{"compound": "orthorhombic NiSi3P4", "space_group": "Pmc21", "method": "r2SCAN", "volume per atom [Å^3/atom]": 17.3, "experimental value": "NiSi3P4 (I-42m): volume 17.22 Å³/atom (diffraction)"}
{"compound": "Y2GaSbO7", "space_group": "Imma", "method": "r2SCAN", "volume per atom [Å^3/atom]": 12.0}
{"compound": "orthorhombic SrMg5Pd", "space_group": "Cmcm", "method": "r2SCAN", "volume per atom [Å^3/atom]": 24.0}
{"compound": "MgTiCl6", "space_group": "P-31m", "method": "r2SCAN+rVV10", "volume per atom [Å^3/atom]": 24.8}